Compound & Space group & System & Method & Remark & Result & experimental value \\
\hline
monoclinic Ba$_2$GeSe$_2$Te$_2$ & P2$_1$/m & substitutional bismuth impurity at the tellurium site (site 2 of 2), 1/8 substitution & PBE & doubtful: it includes the strain energy of another functional's geometry & substitution energy 1.70 eV & - \\
tetragonal ZrO$_2$(100) surface & - & 3.6 Å thick film & revPBE & - & calculated smallest direct gap 3.720 eV & ZrO2 (tetragonal, P42/nmc): smallest direct gap = 5.87 eV (film, nanostructure, 5 nm layers in Al2O3 nanolaminate, Al2O3 absorption subtracted, optical transmission and reflection) \\
WMoP3As & Cm & neutral As-on-Mo antisite, 36-atom cell, from the pure elements & PBEsol & - & formation energy 3.67 eV & - \\
ferruccite (NaBF$_4$) & Cmcm & (001) facet, 3.4 Å thick film & HSE06@PBE & - & ionization energy 10.95 eV & - \\
tetragonal Ru-Al compound RuAl$_2$ & I4/mmm & neutral ruthenium monovacancy, 27-atom simulation cell, Al-rich chemical potentials & PBE & doubtful & formation energy 0.86 eV & - \\
Al2PAs & R3m & (11-20) surface, 3.9 Å film & revPBE & doubtful: it includes the strain energy of another functional's geometry & surface energy 0.54 J/m² & - \\
tetragonal HfZrCrN$_3$ (hafnium zirconium chromium nitride) & I4mm & (110) facet, 4.5 Å thick film & PBE & - & work function 2.65 eV & - \\
GaAlS3 & C2/m & (100) surface, 22.7 Å film & RPBE & - & electron affinity 4.43 eV & - \\
Ge$_4$Se$_3$S & - & 2D sheet & PBEsol & - & ionization energy 4.35 eV & - \\
rhombohedral Sn$_4$S$_4$SeTe$_3$ & R3m & neutral tin antisite on the tellurium site, relative to the pure elements, supercell of 24 atoms & LDA & doubtful: it includes the strain energy of another functional's geometry & formation energy 0.35 eV & - \\
orthorhombic HfIrSi$_2$ (hafnium iridium silicide) & Pmn2$_1$ & (010) facet, 11.5 Å thick film & PBE & - & mean distance to the nearest neighbour 2.514 Å; distance between the film's outermost nuclei 10.02 Å; shortest distance between two atoms 2.363 Å & - \\
trigonal Al$_2$B$_2$P$_3$N & P3m1 & - & PET-OMat-S (machine-learned potential) & - & formation energy -0.44 eV per atom & - \\
MgZnSi2N4 & Pc & neutral Mg vacancy, 32-atom cell & r2SCAN+D3(BJ)-ATM & - & net spin moment of the cell 2 μB; largest spin moment on one atom 0.467 μB & - \\
GaAl7 & Cmmm & Zn substituting for Ga, 1 in 4 & PBEsol & - & density of states within about 0.4 eV of the Fermi level 0.400 states/eV per atom & - \\
CdSn$_3$O$_4$ (cadmium tin oxide) & - & substitutional aluminum impurity at the tin site (site 1 of 2) in a sheet, dopant: Al, 16.7% & PBE+D3(BJ) & doubtful & work function 4.19 eV & - \\
baddeleyite-type NbNO(010) surface & - & 5.0 Å thick film & vdW-DF-cx & doubtful: it includes the strain energy of another functional's geometry & surface energy 3.12 J/m² & - \\
Ir2P & Fm-3m & (111) surface, 9.7 Å film & PBE & - & surface energy 1.83 J/m² & - \\
trigonal InGaS$_2$ (indium gallium sulfide) & P3m1 & - & HSE06@PBE & - & calculated band gap 1.72 eV & - \\
monoclinic K$_5$NaSb$_2$O$_8$ & P2 & substitutional nitrogen impurity at the oxygen site (site 2 of 4), dopant: N, 6.25% & PBEsol & - & calculated widest gap near the Fermi level 0.806 eV; calculated gap between filled and empty levels 0.652 eV & - \\
monoclinic ZrTiSi$_2$Ge$_2$ & P2 & - & PW91 & - & density of states within about 0.4 eV of the Fermi level 0.349 states/eV per atom & - \\
AlBN$_2$ & - & (11$\bar{2}$0) surface slab, slab thickness ca. 9 Å, Miller indices {110} in the underlying cubic lattice, Sb substitution at the outermost N positions & PBEsol & - & electron affinity 3.73 eV & - \\
monoclinic HfSn$_2$SSe$_5$ & Cm & - & SevenNet-l3i5+D3(BJ) (machine-learned potential) & - & volume 25.0 Å³ per atom & - \\
rhombohedral In$_2$TeSe & R3m & 2D sheet, N = 2 layers & HSE06@PBE & - & calculated smallest direct gap 1.395 eV & - \\
Au(110) surface & - & 10.1 Å thick film & PBEsol+D3(BJ) & doubtful: it includes the strain energy of another functional's geometry & surface energy 2.47 J/m² & Au (Fm-3m): mean surface energy = 1.4 J/m² (solid-vapor) \\
3R-MoTe$_2$ & - & 2D sheet, N = 2 layers & LDA & - & calculated smallest direct gap 1.152 eV & bulk MoTe2 (P63/mmc): smallest direct gap = 1.06 eV (spectroscopic ellipsometry) \\
4H-Cu & P6$_3$/mmc & neutral boron at an interstitial site, relative to the pure elements, supercell of 36 atoms & rSCAN & doubtful: it includes the strain energy of another functional's geometry & formation energy 1.96 eV & - \\
trigonal WSSe & P$\bar{3}$m1 & 2D sheet, N = 2 layers & HSE06 & - & electron affinity 3.25 eV & - \\
NbMoSe4 & Cm & sheet, 1 layer & PBE+D3(BJ) & - & density of states within about 0.2 eV of the Fermi level 0.687 states/eV per atom & - \\
tetragonal Ni-Cu compound Ni$_2$Cu & I4/mmm & - & PET-OMat-S (machine-learned potential) & - & volume 11.1 Å³ per atom & - \\
orthorhombic In$_2$Ga$_5$P$_7$ (indium gallium phosphide) & Imm2 & neutral indium monovacancy, 28-atom supercell & PBEsol & doubtful & calculated widest gap near the Fermi level 0.788 eV & - \\
AgInS2 & P3m1 & - & PBE & - & density of states within about 0.4 eV of the Fermi level 0.164 states/eV per atom & - \\
hexagonal In$_2$SeS & P6$_3$mc & 2D sheet, 1-layer & r²SCAN & doubtful & ionization energy 6.52 eV & - \\